When CaNb3O8 (Cm) is calculated with DFT-PBEsol, the mean atomic volume is 14.1 Å3/atom.
We ran PET-OMat-S (machine-learned potential) on Al substituting for Si (3-fold site) in CeCoSi2 (Cmcm) (1 in 16) and found that its substitution energy E_sub is 0.80 eV.
We ran DFT-PBEsol on Sr4RhPt (C2/c) and found that its mean atomic volume is 31.1 Å3/atom.
When TiTaMn(110) surface (I4mm) (10.7 Å film) is calculated with r2SCAN+rVV10 (remark: doubtful: it includes the strain energy of another functional's geometry), the surface energy per unit area is 2.77 J/m2.
When CsGaSe2(001) surface (C2/c) (11.3 Å film) is calculated with DFT-PBEsol, the electron affinity is 2.85 eV.
When RbNaCdO2(001) surface (C2/c) (7.2 Å film) is calculated with HSE12s (remark: doubtful: it includes the strain energy of another functional's geometry), the surface energy per unit area is 0.50 J/m2.
When Ca6AgGa5 (Cmmm) is calculated with DFT-HSE06 (remark: doubtful: it includes the strain energy of another functional's geometry), the formation energy is -0.37 eV per atom.
We ran MACE-MPA-0 (machine-learned potential) on a neutral Te vacancy (V_Te) (site 1 of 5) in Zr2Pd3Te10 (P-1) (30-atom cell, from the pure elements) (remark: doubtful: it includes the strain energy of another functional's geometry) and found that its defect formation energy is 1.33 eV.
When a neutral Ta vacancy (V_Ta) in TaNi3 (P63/mmc) (24-atom cell) is calculated with DFT (LDA), the electronic density of states near the Fermi level (within about 0.4 eV) is 0.494 states/eV per atom.
We ran TM on substitutional Al on the S site (Al_S) in GaS (R-3m) (1 in 26) and found that its calculated widest band gap in the vicinity of the Fermi level is 0.948 eV and its calculated gap between the highest occupied and lowest unoccupied levels is 0.000 eV. In experiments on GaS (3-layer polytype, R-3m), the band gap is 2.55 eV (film, room-temperature photoluminescence).
When YScMn2CSi2(010) surface (Cm) (7.4 Å film) is calculated with r2SCAN+rVV10, the total magnetic moment per atom is 0.72 μB per atom.
We ran DFT-HSE06 on GdPt2Ge2(100) surface (P4/nmm) (8.5 Å film) and found that its calculated band gap is 0.00 eV.
When a thin (010)-oriented layer of AcLaS4 (about 8 Å thick (on the ordered crystal's own axes)) is calculated with SOGGA, the E_vac − E_VBM is 4.31 eV.
When substitutional Ge on the Ga site (Ge_Ga) (site 1 of 2) in BaSrGa2Al2 (P4mm) (1 in 8) is calculated with optB86b-vdW, the electronic density of states near the Fermi level (within about 0.4 eV) is 0.395 states/eV per atom.
We ran PET-MAD-S 1.6 (machine-learned potential) on Ca3WN3 (P63/m) and found that its lowest Γ-point phonon frequency excluding acoustic modes (imaginary reported as negative) is 86.27 cm-1.
When substitutional Ge on the Sn site (Ge_Sn) in Ga2SnBi2 (I4/mmm) (1 in 5) is calculated with MACE-MPA-0 (machine-learned potential), the substitution energy E_sub is 0.26 eV.